DFT results

Pb2HfTiO6 (P21/c, No. 14) by SevenNet-0+D3(BJ) (machine-learned potential) (remark: without LO-TO splitting) -> maximum zone-center phonon frequency (no LO-TO splitting) 797 1/cm
Pb2SnS3 (P-3m1, No. 164) by DFT (PBEsol) (remark: without LO-TO splitting) -> maximum zone-center phonon frequency (no LO-TO splitting) 234 1/cm
cuprite-type silver oxide by PBE+SOC (remark: without LO-TO splitting) -> maximum zone-center phonon frequency (no LO-TO splitting) 522 1/cm; vs expt.: highest zone-centre phonon 540 cm⁻¹ (powder, 300 K, far-infrared absorption)
MgPbAl4O8 (F-43m, No. 216) by r2SCAN meta-GGA (remark: without LO-TO splitting) -> maximum zone-center phonon frequency (no LO-TO splitting) 856 1/cm
Ta7W (Im-3m, No. 229) by MACE-MPA-0 (machine-learned potential) (remark: without LO-TO splitting) -> maximum zone-center phonon frequency (no LO-TO splitting) 158 1/cm
BaSbCl (Cc), +1.5% uniaxial strain along [010], other dimensions held by DFT (PBEsol) (remark: doubtful: a control may not isolate what it is meant to, or may not be quite as described; without LO-TO splitting) -> maximum zone-center phonon frequency (no LO-TO splitting) 136 1/cm
Cu6AlSn (Pmm2) by SevenNet-0 (machine-learned potential) (remark: without LO-TO splitting) -> maximum zone-center phonon frequency (no LO-TO splitting) 271 1/cm
bismuth sulfobromide, nanosheet, strained +1.5% along both in-plane axes by DFT (PBEsol) (remark: without LO-TO splitting) -> maximum zone-center phonon frequency (no LO-TO splitting) 233 1/cm
HfW3C2 (P63/mmc, No. 194) by vdW-DF-cx (remark: without LO-TO splitting) -> maximum zone-center phonon frequency (no LO-TO splitting) 687 1/cm
L10 NiCu (P4/mmm, No. 123) by DFT (PBE) (remark: without LO-TO splitting) -> maximum zone-center phonon frequency (no LO-TO splitting) 274 1/cm
Al6ScInN8 (R-3m) by SevenNet-0+D3(BJ) (machine-learned potential) (remark: without LO-TO splitting) -> maximum zone-center phonon frequency (no LO-TO splitting) 778 1/cm
LuCuNBr (P3m1) by PET-OMat-S (machine-learned potential) (remark: without LO-TO splitting) -> maximum zone-center phonon frequency (no LO-TO splitting) 590 1/cm